When a nanosheet of SnAsSe3 in R3m (2-layer) is calculated with HSE06+D3(BJ), the vacuum work function is 5.2 eV.

When a (1 0 0)-oriented intermetallic SrCa4Au2 surface in P21/m (film thickness 7.6 Å) is calculated with HSE12s+SOC, the calculated band gap is 0.0 eV.

When Hf2NiAs (hafnium nickel arsenide) in P21/m is calculated with PBEsol+DMFT, the calculated band gap is 0.0 eV.

We ran DFT-PBEsol on FeCo3Ni2 in P-1 and found that its DOS within ~0.4 eV of EF is 1.070 states/eV per atom, its DOS spin polarization near EF is -53.48 % and its largest local spin magnetic moment μ_spin is 2.608 Bohr magnetons.

When TlFeBr4 in Pnna is calculated with DFT-PBEsol (remark: not the ground state), the mean atomic volume is 32 Å³/atom. In experiments on it, the volume is 33.91 Å³/atom (diffraction).

When a (0 0 1)-oriented intermetallic TiPt surface in Pnma (film thickness 10.9 Å) is calculated with TM (remark: doubtful: it includes the strain energy of another functional's geometry), the E_surf is 2.5 J m⁻².

We ran DFT (r2SCAN) on Bi incorporated on the Na sublattice (Bi_Na) (next to 8 Na) in intermetallic Na5Li3 in Im-3m (1 out of 20) and found that its DOS within ~0.4 eV of EF is 0.429 states/eV per atom.

When SrZnSi (strontium zinc silicide) in P-6m2 is calculated with DFT (r2SCAN), the calculated band gap is 0.0 eV.

When a nanosheet of GeBiTe3 in P21/m (1L) is calculated with rVV10, the E_form is 0.0 eV atom⁻¹.

When a (1 0 0)-oriented intermetallic ZrPdSn surface in Pnma (film thickness 13.0 Å) is calculated with DFT-PBEsol, the DOS within ~0.2 eV of EF is 0.560 states/eV per atom.

When a (1 0 0)-oriented intermetallic TiPd3 surface in I4/mmm (film thickness 9.7 Å) is calculated with DFT-PBEsol, the DOS within ~0.2 eV of EF is 0.636 states/eV per atom.

We ran PET-OMat-S (machine-learned potential) on a neutral vacancy on the Pt sublattice (V_Pt) (site 3 of 4) in intermetallic Sc2TiPt9 in P4/mmm (vs. pure elements, 24 atoms/cell) and found that its E_f is 2.1 eV.

When a (0 1 0)-oriented Ga3N2P surface in Cmc21 (film thickness 8.8 Å) is calculated with r2SCAN+D4, the E_surf is 1.4 J m⁻².

We ran WC on a (1 0 0)-oriented intermetallic CoNi4Cu5 surface in C2/m (film thickness 12.4 Å) and found that its DOS within ~0.2 eV of EF is 1.039 states/eV per atom, its DOS spin polarization near EF is -66.22 % and its largest local spin magnetic moment μ_spin is 1.728 Bohr magnetons.

We ran BEEF-vdW on Re incorporated on the Zr sublattice (Re_Zr) in BaZrO3 (barium zirconium oxide) in I4/mcm (1 out of 6) and found that its total magnetic moment per cell is 3.001 Bohr magnetons and its largest local spin magnetic moment μ_spin is 2.156 Bohr magnetons.

When Au incorporated on the Pt sublattice (Au_Pt) (next to 8 Nb and 4 Pt) in intermetallic Nb2Pt3 in C2/m (1 out of 21) is calculated with DFT-PBEsol, the DOS within ~0.4 eV of EF is 0.621 states/eV per atom.

We ran sX-LDA on a nanosheet of WSSe in Pnnm (2-layer) and found that its E_vac − E_CBM is 4.0 eV.

When the (10-11) surface of Ca5Pb3 in P63/mcm (10.4 Å film) is calculated with hybrid DFT (HSE06), the ionisation energy is 2.9 eV.

When a (010) film of ReFeP (about 8 Å thick, with Ru for the outermost Fe) is calculated with DFT (r2SCAN), the calculated band gap is 0.0 eV.

We ran HSE12+SOC on the (1 0 0) surface plane of Cs2PdS2 (cesium palladium sulfide) in Cmc21 (film thickness 7.4 Å) and found that its calculated band gap is 1.8 eV.

When a neutral vacancy on the Al sublattice (V_Al) (site 2 of 5) in intermetallic Pt3Cu2Al10 in C2/m (45-atom host supercell) is calculated with DFT (r2SCAN) (remark: doubtful: the k-mesh, or the interpolation on it, may be too coarse), the DOS within ~0.4 eV of EF is 0.354 states/eV per atom.

We ran MVS on a (11-20)-oriented NaHS surface in R3m (film thickness 19.9 Å) and found that its E_vac − E_CBM is 1.4 eV.

We ran DFT-PBEsol on a neutral O vacancy (site 1 of 2) in NiBi2O6 in Pnnm (36-atom cell, from the pure elements) and found that its E_f is 1.2 eV.

We ran r2SCAN+SOC on a (10-10)-oriented intermetallic MgYPd4Sn2 surface in R-3m (film thickness 6.7 Å) (remark: doubtful: it includes the strain energy of another functional's geometry) and found that its E_surf is 1.2 J m⁻².

We ran DFT (r2SCAN) on Si incorporated on the Ga sublattice (Si_Ga) in intermetallic Sc3Rh4Ga in R-3m (1 out of 4) and found that its length of lattice vector a is 4.448 Å, its unit-cell parameter c is 21.84 Å, its average bond length at the dopant site (8 nearest neighbors) is 2.669 Å and its atomic volume change ΔΩ/Ω0 is -0.430 %.

We ran hybrid DFT (HSE06) on a neutral vacancy on the O sublattice (V_O) (site 6 of 8) in HfSn3O8 (hafnium tin oxide) in Cm (vs. pure elements, 36 atoms/cell) and found that its E_f is 4.2 eV.

When the (100) surface of UOSe in P4/nmm (7.6 Å film) is calculated with DFT-PBEsol, the mean nearest-neighbour (NN) spacing is 2.395 Å, the separation of the film's two opposite outermost atomic planes is 6.608 Å and the min. internuclear distance is 2.083 Å.

We ran rev-vdW-DF2 on Ta8BiS15 (tantalum bismuth sulfide) in R3m and found that its DOS within ~0.4 eV of EF is 0.483 states/eV per atom.

We ran rVV10 on MoW3ReS9Te in Cm and found that its DOS within ~0.4 eV of EF is 0.387 states/eV per atom, its DOS spin polarization near EF is 7.39 %, its largest local spin magnetic moment μ_spin is 0.431 Bohr magnetons and its enthalpy of mixing ΔH_mix from the Cm end members Mo4ReS9Te and W4ReS9Te is 1.903 meV per atom.

When the (100) surface of U2Ru2Sn in P4/mbm (7.5 Å film) is calculated with DFT-PBEsol, the vacuum work function is 3.3 eV.

We ran DFT (r2SCAN) on the (1 0 0) surface plane of Cs2UO4 (cesium uranium oxide) in I4/mmm (film thickness 8.7 Å) and found that its E_vac − E_CBM is 2.1 eV.

When Mg incorporated on the Cu sublattice (Mg_Cu) in YCu3Se3 (yttrium copper selenide) in R-3 (1 out of 12) is calculated with hybrid DFT (HSE06), the calculated E_LUMO − E_HOMO is 0.000 eV.